Computed values

HfSnCl8 (hafnium tin chloride) (No. 3), -3% uniaxial strain along [100]; PBE+D3(BJ); cell volume per atom: 26.9 Å3/atom
EuZrF6 (europium zirconium fluoride) (No. 67); PBE+U; cell volume per atom: 14.4 Å3/atom
ordered Na0.5Li0.5TaO3 (No. 146), -1% biaxial strain in the (10-10) plane; GGA-PBE; cell volume per atom: 11.5 Å3/atom
YF3 (Immm); PBE+D3(BJ); cell volume per atom: 14.9 Å3/atom; vs expt.: YF3 (Pnma): volume = 11.96 Å³/atom (diffraction)
ZnSnSi2O7 (C2); MACE-MPA-0 (machine-learned potential); cell volume per atom: 11.7 Å3/atom
MgSnO2 (magnesium tin oxide) (No. 99); revPBE+D3; cell volume per atom: 16.9 Å3/atom
Te6O11Br2 (No. 63); r2SCAN meta-GGA; cell volume per atom: 17.2 Å3/atom; vs expt.: volume = 16.93 Å³/atom (diffraction)
CdSbSnI (No. 59), at 2 GPa; DFT-LDA; cell volume per atom: 27.7 Å3/atom
Ta2O5 (tantalum oxide) (No. 139), at 10 GPa; GGA-PBEsol; cell volume per atom: 17.5 Å3/atom; vs expt.: Ta2O5 (Pmmm) at ambient pressure: volume = 12.73 Å³/atom (diffraction)
In2AlN3 (indium aluminum nitride) (No. 36), +1.5% biaxial strain in the (100) plane; SevenNet-0 (machine-learned potential); cell volume per atom: 14.4 Å3/atom
BN (No. 187); r2SCAN+rVV10; cell volume per atom: 8.8 Å3/atom; vs expt.: BN (F-43m): volume = 5.91 Å³/atom (diffraction)
In2ZnO4 (indium zinc oxide) (No. 160); GGA-PBE; cell volume per atom: 13.6 Å3/atom